First-principles data

According to HSE06, orthorhombic TaNi3 (+2% uniaxial strain along [100]) has a DOS near E_F (about ±0.2 eV) of 0.343 states/eV per atom.
According to BLYP, RhPt5 in Cmmm, no. 65 has a DOS near E_F (about ±0.2 eV) of 1.872 states/eV per atom.
At the PBEsol level, Lu6Zn4CdSi in Cmmm, no. 65 shows a Debye temperature Θ_D from the average sound velocity of 246.2 K.
According to HSE06, Co3RuAl2 in Cm, no. 8 (on the lattice of Co3NiAl2) (remark: doubtful: the cell isn't fully relaxed) has a computed E_gap of 0.00 eV.
At the HISS level, Ni4InSn2Sb in I4/mmm shows a mean atomic volume of 17.4 Å^3/atom.
According to WC, K2SF2Cl4 in I4/mmm, no. 139 (remark: doubtful: it includes the strain energy of another functional's geometry) has an enthalpy of formation of -1.41 eV atom⁻¹.
At the PBEsol level, Ca2Sb2O7 in P2_1, no. 4 shows a frequency of the lowest Γ-point optical mode (negative values denote imaginary frequencies) of 50.09 cm^-1.
According to LDA, Rb2SCl4Br2 in I4/mmm (remark: doubtful: it includes the strain energy of another functional's geometry) has an enthalpy of formation of -1.38 eV atom⁻¹.
According to MACE-MPA-0+D3(BJ) (machine-learned potential), YCuS2 in R-3m, no. 166 has a mean atomic volume of 25.1 Å^3/atom. Experiment gives YCuS2 (Pnma) a volume of 21.06 Å³/atom (diffraction).
According to HSE06, Cu2CdSiSe4 in I-42m, no. 121 has a computed E_gap of 1.53 eV.
According to PBEsol, InAl2GaN3As in Pm, no. 6 has an enthalpy of formation of -0.58 eV atom⁻¹.
At the vdW-DF-cx level, Lu2Ge2O7 in P4_32_12, no. 96 (remark: doubtful) shows a directional harmonic mean hole mass ⟨1/m_h*⟩⁻¹ of 2.323 m0.